optB88-vdW predicts that beta-vanadia has a volume per atom of 11.5 Å3/atom. In the lab, V2O5 (Pmmn) shows a volume of 12.91 Å³/atom (diffraction). rev-vdW-DF2 gives 1T-hafnium(IV) selenide (P3̄m1) (-2.4% uniaxial strain along [11-20]) a lowest zone-centre optic mode frequency (negative when imaginary) of 91.25 cm^-1. AM05 gives Sc3CoPd2Ag3Zn3 (Imm2) an electronic density of states near the Fermi level (within about 0.4 eV) of 0.612 states/eV per atom, a near-E_F spin polarization of -5.71 % and a maximum spin magnetic moment on a single atom of 0.729 μ_B. DFT-PBEsol predicts that GeSn₆C (P3m1) (-1.2% biaxial strain in the (0001) plane) has an electronic density of states near the Fermi level (within about 0.2 eV) of 0.333 states/eV per atom, an elastic strain energy of 2.356 meV atom⁻¹ and a mean in-plane normal stress in the tension-positive convention of -1.178 GPa. DFT-HSE06 gives CrB-type vanadium monoboride (-1.6% uniaxial strain along [010]) an electronic density of states near the Fermi level (within about 0.2 eV) of 0.203 states/eV per atom, a Fermi velocity averaged over the Fermi surface of 4.736 10⁵ m/s, an elastic strain energy of 5.064 meV atom⁻¹ and a uniaxial normal stress (compression negative) of -11.80 GPa. DFT-r2SCAN gives Mn₃CoB₂ (Fmm2) (on the lattice of PdMn3B2) a mean NN distance of 2.270 angstrom and a ⟨d⟩ from the Co site to its 15 NNs of 2.654 angstrom. DFT-r2SCAN predicts that AuCa₂ (Cmce) (-1% uniaxial strain along [100]) has a distance from Ca to its farthest first-shell neighbor of 2.952 angstrom. DFT-r2SCAN predicts that YMg₂N (R3̄m) has a volume per atom of 19.1 Å3/atom. PET-OMAD-S (machine-learned potential) gives Sn₃CaSe₄ (Pm3̄m) a volume per atom of 26.2 Å3/atom. DFT-r2SCAN predicts that Al₃RhNi (Cmcm) has a density ρ of 6.120 g/cc, a mean NN distance of 2.517 angstrom, an a of 4.341 angstrom, a b lattice parameter of 13.97 angstrom, a c-axis lattice parameter of 4.342 angstrom and a mean bond length at the Ni site for 8-fold coordination of 2.557 angstrom. DFT-PBEsol gives Zr₂Hg₃Cs₂S₈ (P1̄) a lowest zone-centre optic mode frequency (negative when imaginary) of 22.01 cm^-1, an orientationally averaged electronic relative permittivity ε_r,∞ of 5.727 and a long-wavelength index of refraction (isotropic average) of 2.393. DFT-PBEsol predicts that VNb₅CN₅ (P3m1) has an electronic density of states near the Fermi level (within about 0.4 eV) of 0.313 states/eV per atom, a Hill shear modulus of 207.3 GPa, an aggregate Young's modulus Y (VRH) of 513.4 GPa, an elastic stiffness constant C11 of 570.0 GPa, an elastic stiffness constant C12 of 218.9 GPa and an elastic stiffness constant C13 of 140.1 GPa. r²SCAN50 gives RbH₂PO₃S (Cm) a calculated band gap of 8.65 eV. SevenNet-0 (machine-learned potential) gives AuNiTi₂ (P4mm) a B_0 of 143 GPa. MS2 gives CuCaGeSi₂ (I4mm) a calculated band gap of 0.00 eV. DFT-PBEsol predicts that Al₃Ga₃P₅As (P3m1) has a calculated smallest valence-to-conduction band gap at the same k-point of 1.332 eV. DFT-r2SCAN predicts that Ir₄CaSrGe₄ (Cmmm) (+1% biaxial strain in the (001) plane) has an electronic density of states near the Fermi level (within about 0.2 eV) of 0.252 states/eV per atom, an elastic strain energy of 2.814 meV atom⁻¹ and a mean in-plane normal stress in the tension-positive convention of 2.384 GPa. DFT-r2SCAN gives AgPtSb (F-43m) a density ρ of 11.21 g/cc, a mean NN distance of 2.734 angstrom, an a of 6.314 angstrom and a ⟨d⟩ from the Ag site to its 4 NNs of 2.734 angstrom. HSE06+D3 predicts that NOClF₄ (I4cm) (at 4.5 GPa) has a calculated smallest valence-to-conduction band gap at the same k-point of 3.981 eV. DFT-HSE06 gives HfNb2 (P-62m) a calculated band gap of 0.00 eV. DFT-PBEsol predicts that D022 TiAl3 (I4/mmm) (remark: without LO-TO splitting) has a highest phonon wavenumber at q = 0 (without LO–TO splitting) of 350 cm^-1. PET-OMat-S (machine-learned potential) gives Mn₂TiCrTa₂ (C2/m) a B_0 of 211 GPa. BLYP predicts that Zn₂NiFe (P4/mmm) has an E_f of -0.08 eV per atom. DFT-PBEsol predicts that YGaF6 (Fm-3m) (+1% biaxial strain in the (001) plane) has a volume per atom of 16.9 Å3/atom.